Calculated properties

Hf2V3Pt [R-3m] by PET-OMat-S (machine-learned potential) -> cell volume per atom 16.5 A^3/atom
MoW2 [Cmcm, orthorhombic] by HISS -> density of states within about 0.2 eV of the Fermi energy 0.318 states/eV per atom
VLi3O4 [I-42m, tetragonal] by GAM (remark: without LO-TO splitting) -> highest-frequency Γ mode without LO–TO splitting 788 cm^-1 [experimental value: VLi3O4 (Pmn21): highest zone-centre phonon 884 cm⁻¹ (powder, infrared absorption)]
Al2YS3 [P-3m1, trigonal] by PET-OMat-S (machine-learned potential) -> bulk modulus 66 GPa
Al2InAs3 [Pmn2_1, orthorhombic] by DFT-PBEsol -> hole conductivity effective mass (directional harmonic mean) 0.342 m₀, shear modulus (VRH average) 34.78 GPa, aggregate Young's modulus Y (VRH) 88.80 GPa, ν (Hill average) 0.276, calculated Vickers hardness (empirical relation) 5.252 GPa
SnZn2Cd3 [P4/mmm, tetragonal] by DFT-PBEsol -> cell volume per atom 19.8 A^3/atom
BaY4Ca [P4/mmm] by HSEsol -> cell volume per atom 37.4 A^3/atom
Hf6NbCr2In3 [Cmmm] by MACE-MPA-0 (machine-learned potential) -> formation energy per atom -0.06 eV per atom
BaPdIn [P-6m2] by r2SCAN+rVV10 -> cell volume per atom 29.8 A^3/atom
Al3Ga2PdMg3 [P-62m, hexagonal] by DFT-r2SCAN -> electron-phonon resistivity at 300 K 12.1 μΩ-cm
Mg2CaN2 [P-3m1, trigonal] by DFT-r2SCAN -> a-axis length 3.530 Å, c-axis lattice parameter 6.059 Å, mass density 2.963 g/cm3, mean NN distance 2.212 Å, mean Ca–neighbor distance (6 nearest neighbors) 2.606 Å [experimental value: a = 3.54, c = 6.091 Å]
Cu4BP [P4/mmm, tetragonal], using the Ni4BP cell parameters by DFT-r2SCAN -> density of states within about 0.2 eV of the Fermi energy 0.358 states/eV per atom, free-carrier plasma energy averaged over all directions 8.491 eV, unscreened plasma energy in the basal plane 8.592 eV, c-axis Drude plasma frequency 8.286 eV, direction-averaged ρλ 6.162 10⁻¹⁶ Ω m², in-plane ρ0 × λ (⊥ c) 5.977 10⁻¹⁶ Ω m²
Ni3Sn [P63/mmc], -1.2% uniaxial strain along [1-100] by DFT-PBEsol (remark: without LO-TO splitting) -> highest-frequency Γ mode without LO–TO splitting 273 cm^-1
AuCrSe2 [R3m] by PBEsol+DMFT -> highest long-lived on-site d-electron moment in the paramagnetic (PM) phase 3.247 μ_B, maximum short-time (τ = 0) d-shell moment 3.455 μ_B
Li3Ti2Hf [P4/mmm, tetragonal] by DFT-HSE06 -> formation energy per atom 0.47 eV per atom
In3GaAl2Sb6 [P-4m2] by DFT-r2SCAN -> formation energy per atom -0.24 eV per atom
Zr2NbIr2 [Immm] by DFT-HSE06 -> formation energy per atom -0.72 eV per atom
PbZnBa2 [Fm-3m, cubic] by PBEsol+SOC (remark: without LO-TO splitting) -> highest-frequency Γ mode without LO–TO splitting 87 cm^-1
HgMg2O3 [I4/mmm, tetragonal] by DFT-HSE06 (remark: doubtful: it includes the strain energy of another functional's geometry) -> formation energy per atom -1.73 eV per atom
AlZnTa2 [Amm2, orthorhombic], +2% (001) biaxial strain by HSEsol -> calculated energy band gap 0.00 eV
BiCuSrSe3 [P2_1/m, monoclinic] by DFT-r2SCAN -> calculated energy band gap 0.89 eV
Ba2LaNbO6 [C2/m], +2% uniaxial strain along [010], other dimensions held by DFT-r2SCAN -> static k value 64.2 [experimental value: unstrained Ba2LaNbO6 (C2/m): static permittivity 45 (Hakki-Coleman resonator)]
TlSbTeO6 [P312, trigonal], +2% (0001) biaxial strain by DFT-PBEsol -> frequency of the lowest Γ-point optical mode (negative values denote imaginary frequencies) 45.80 cm^-1, mean clamped-ion dielectric constant 4.129, mean long-wavelength refractive index 2.032, optical birefringence (extraordinary minus ordinary) -0.081
WLaN3 [P2_1/m, monoclinic] by DFT-PBEsol (remark: without LO-TO splitting) -> highest-frequency Γ mode without LO–TO splitting 939 cm^-1